First-principles data

BaPO3 (P2_1/c, #14) | PBEsol | V/N 17.5 Å^3/atom
NiSn (Pnma, #62) | PBEsol | V/N 16.2 Å^3/atom [observed: NiSn (P63/mmc): volume 18.18 Å³/atom (diffraction)]
Na2H2OSe (Pm, #6) | LDA | V/N 14.5 Å^3/atom
ZrSi3O8 (Immm) | MACE-MPA-0 (machine-learned potential) | V/N 9.3 Å^3/atom
Ge3Cl8 (P2_1/c, #14), +0.8% uniaxial strain along [010] | rev-vdW-DF2 | V/N 24.4 Å^3/atom
Sc4YN5 (C2/m, #12) | PET-MAD-S 1.6+D3(BJ) (machine-learned potential) | V/N 11.8 Å^3/atom
InGaAl4As6 (C222, #21) | r²SCAN+D4 | V/N 23.4 Å^3/atom
ordered Ga0.5Al0.5N (Pmc2_1, #26), -3% uniaxial strain along [010] | PBEsol | V/N 10.8 Å^3/atom